At the PBEsol level, TaSbO₅ (space group #26) shows a Debye temperature (elastic) of 423.6 K.
According to r2SCAN+D3(BJ), C₃₄H₂₀F₄O₂ (space group #2) has a wavenumber of the lowest-lying optical phonon at the Brillouin zone centre (negative if imaginary) of 52.72 1/cm.
According to HSE06, AgMnTiS4 (space group Imma) (-1.5% biaxial strain in the (001) plane) has a largest on-site spin moment of 3.962 Bohr magnetons.
At the LDA level, HgAsSb (space group #156) ((0001)-plane biaxial strain: +2%, cell clamped out of plane) (remark: doubtful: it relaxed to a cell whose proportions differ from the given one's by over 8%) shows a strain energy of 7.200 meV per atom and an average in-plane normal stress (+ tensile, − compressive) of 2.152 GPa.
According to MACE-MPA-0 (machine-learned potential), NiVO4 (space group C2/m) has a wavenumber of the lowest-lying optical phonon at the Brillouin zone centre (negative if imaginary) of 98.25 1/cm.
According to HSE06, LaBaO₂Br (space group #107) has a computed smallest direct gap of 4.732 eV.
At the PBEsol level, ScZr₃Cu₄ (space group #139) (I4/mmm-ordered, unlike-pair fraction 42%) shows an enthalpy of formation of -0.14 eV/atom.
At the LAK level, Ga₂Au₂Sn (space group #156) shows a mean density of states in a window of roughly ±0.2 eV centred on E_F of 0.405 states/eV per atom.
According to PBE0, dipotassium ferrate (space group #63) has a computed band gap E_g of 3.90 eV.
According to r2SCAN+rVV10, HfSnS3Te (space group P3m1) has a lattice parameter a of 3.740 Å, a lattice parameter c of 12.42 Å, a ρ of 5.752 g/cm^3 and a mean nearest-neighbor separation of 2.628 Å.
According to PBEsol, InAl₂Ga₂P₃As₂ (space group #8) has a volume of 22.2 Å3/atom.
At the rev-vdW-DF2 level, Sr₄Se₃ (space group #166) (at the lattice parameters of Ca₄Se₃) shows a mean density of states in a window of roughly ±0.2 eV centred on E_F of 0.308 states/eV per atom.
According to PBEsol, Ca₃CoO (space group #221) (magnetic configuration: parallel) has a largest on-site spin moment of 1.334 Bohr magnetons, a mean density of states in a window of roughly ±0.4 eV centred on E_F of 0.938 states/eV per atom and a near-E_F spin polarization of -49.15 %.
At the r2SCAN level, BaSrSe₂O₈ (space group #164) shows a m_e* of 0.54 m_0.
According to vdW-DF3-opt1, Rb₂CdGeSe₄ (space group #5) has a computed band gap E_g of 0.91 eV.
At the PBEsol level, FePt5 (space group Cmmm) (spins ferromagnetic) shows a lattice parameter a of 3.861 Å, a lattice constant b of 11.61 Å, a lattice parameter c of 3.895 Å, a ρ of 19.61 g/cm^3 and a mean nearest-neighbor separation of 2.694 Å.
At the HSE06+D3 level, ZrSn2S4Se2 (space group Cm) shows a lattice parameter a of 13.88 Å, a lattice constant b of 3.703 Å, a lattice parameter c of 9.052 Å, a ρ of 4.584 g/cm^3, a mean nearest-neighbor separation of 2.568 Å and a β (conventional cell) of 106.8 °.
At the HSE06 level, Fe2CrCSn (space group P4/mmm) (+2% biaxial strain in the (001) plane, other dimensions held) shows a net magnetic moment μ of 1.44 μB/atom.
At the PET-OMat-S (machine-learned potential) level, Cr₄PtPdNi₂ (space group #65) (at p = 10 GPa) shows a G_H of 117.3 GPa, an E_VRH of 310.0 GPa, a ν (Hill average) of 0.321, a polycrystalline longitudinal sound velocity of 6.363 km s⁻¹, an isotropic aggregate V_S of 3.265 km s⁻¹ and a Debye temperature (elastic) of 477.9 K.
At the HSE06 level, K₂AcBiS₄ (space group #10) shows an enthalpy of formation of -1.44 eV/atom.
At the v2-sregTM level, ZrMoS₂Te₂ (space group #156) shows a mean density of states in a window of roughly ±0.2 eV centred on E_F of 0.374 states/eV per atom.
At the r2SCANh+SOC level, Pb4Sn2S3Se3 (space group Cm) (remark: doubtful) shows a computed smallest direct gap of 0.624 eV.
In experiments on Cu2NiSn (alloy, Fm-3m), the formation enthalpy is -56.39 kJ/mol (298 K, tin solution drop calorimetry). According to r2SCAN, Cu₂NiSn (space group #123) has an enthalpy of formation of 0.00 eV/atom.
At the LDA level, sodium titanium disulfide (space group #164) shows an enthalpy of formation of -1.60 eV/atom.
According to LDA, Zn₃Hg₃Se₅Te (space group #12) (at the lattice parameters of Zn₃Sn₃Se₅Te) has a computed band gap E_g of 0.00 eV.
According to LDA, CaCoNiGa2 (space group P42/mmc) has a mean density of states in a window of roughly ±0.2 eV centred on E_F of 0.554 states/eV per atom.
According to RPA@PBEsol, MoVSSe₃ (space group #156) (remark: doubtful: it includes the strain energy of another functional's geometry) has an enthalpy of formation of -0.70 eV/atom.
At the PBEsol level, AlIrLi2 (space group I4/mmm) shows an enthalpy of formation of -0.27 eV/atom.
At the r2SCAN level, HfSi₃Se₈ (space group #12) (remark: doubtful: the result may have an error that comes from the set-up or the analysis) shows an average Se-site bond length (first coordination sphere) of 2.500 Å.
According to EAM (force field), CoPd₅ (space group #155) has a volume of 14.3 Å3/atom.
According to SevenNet-l3i5 (machine-learned potential), FeIn₂SnO₆ (space group #146) (remark: without LO-TO splitting) has a highest optical phonon frequency at Γ of 570 1/cm.
According to r2SCAN, LiCa₂AlSe₄ (space group #82) has a compression modulus of 33 GPa.